DFT results

* Ta2MoN3 [P-6m2], on the lattice of W2MoN3: DFT (r2SCAN) density of states within about 0.2 eV of the Fermi level 0.345 states/eV per atom
* CaNiCl3 [Pm-3m]: DFT-PBEsol bulk modulus 61 GPa
* LiBC [P6_3/mmc], +1% [1-100] uniaxial strain: CHGNet 0.3.0 (machine-learned potential) volume 8 Å³ per atom
* YNi2B2C [I4/mmm]: WC volume 11 Å³ per atom
* YGaN2 [P-4m2], at 2.5 GPa: AM05 volume 14 Å³ per atom
* SrGaSiH [P3m1], +1.2% (0001) biaxial strain: DFT-PBEsol lattice constant a 4.199 Å, lattice constant c 4.789 Å, density 4.233 g/cm³, strain normal to the (0001) plane -1.059 % [observed: unstrained SrGaSiH (P3m1): a = 4.188, c = 5.003 Å (diffraction)]
* HfAlB4 [Pmmm]: DFT (r2SCAN) (remark: doubtful: it includes the strain energy of another functional's geometry) energy of mixing from HfB2 and AlB2 in the P6/mmm structure 84.75 meV/atom
* MgAgSb [F-43m]: WC density of states within about 0.2 eV of the Fermi level 0.160 states/eV per atom, mean Fermi velocity 7.148 10⁵ m/s
* YP [Fm-3m]: DFT (r2SCAN) density of states within about 0.2 eV of the Fermi level 0.074 states/eV per atom
* ScAgSe2 [P-3m1], +0.75% (0001) biaxial strain: GLLB-SC hole mass (harmonic mean over directions) 0.304 m_e
* α-quartz-type BeF2: DFT-PBEsol (remark: without LO-TO splitting) top optical phonon 867 cm⁻¹
* Ru2MoNi [P-6m2]: PET-OMAD-S (machine-learned potential) (remark: without LO-TO splitting) top optical phonon 246 cm⁻¹
* K2NaInF6 [Fm-3m]: CHGNet 0.3.0 (machine-learned potential) longitudinal speed of sound in a polycrystal 4.148 km/s, transverse speed of sound in a polycrystal 2.210 km/s, elastic Debye temperature 288.1 K
* HfNbC2 [P-3m1]: DFT-PBE resistivity times mean free path, ρλ (in the basal plane) 11.51 10⁻¹⁶ Ω m², resistivity times mean free path, ρλ (along c) 19.48 10⁻¹⁶ Ω m²
* IrRhAl2 [P3m1]: DFT (r2SCAN) elastic constant C13 92.02 GPa, elastic constant C33 393.0 GPa, elastic constant C44 34.80 GPa, Drude plasma energy (mean over directions) 6.064 eV, Drude plasma energy (in the basal plane) 6.979 eV, Drude plasma energy (along c) 3.591 eV
* zinc-blende SiC, +2.4% [110] uniaxial strain: DFT-PBEsol (remark: without LO-TO splitting) top optical phonon 788 cm⁻¹ [observed: unstrained SiC (3C (zinc blende), F-43m): highest zone-centre phonon 797.5 cm⁻¹ (292 K, FTIR reflectance)]
* Sc4SeN3 [Pm-3m]: DFT-PBE energy of formation -1.4 eV per atom
* RhPtCu2 [P4/mmm]: DFT-PBEsol (remark: without LO-TO splitting) top optical phonon 243 cm⁻¹
* B2 MgAg [Pm-3m], +1.5% biaxial strain in the (001) plane: PET-MAD-S 1.6 (machine-learned potential) (remark: without LO-TO splitting) top optical phonon 203 cm⁻¹
* MoCu2Al [F-43m]: DFT-PBEsol lowest optical phonon at the zone centre (negative if imaginary) 170.7 cm⁻¹
* SiRuGe [P4/nmm]: PET-MAD-S 1.6 (machine-learned potential) bulk modulus 140 GPa
* ZrHfNb2N4 [P-6m2]: DFT-PBEsol bulk modulus 302 GPa
* GeSi3 [P3m1], -0.8% biaxial strain in the (0001) plane: DFT-PBEsol strain normal to the (0001) plane 0.287 %
* TiWMoAl [F-43m]: DFT (r2SCAN) lowest optical phonon at the zone centre (negative if imaginary) 132.6 cm⁻¹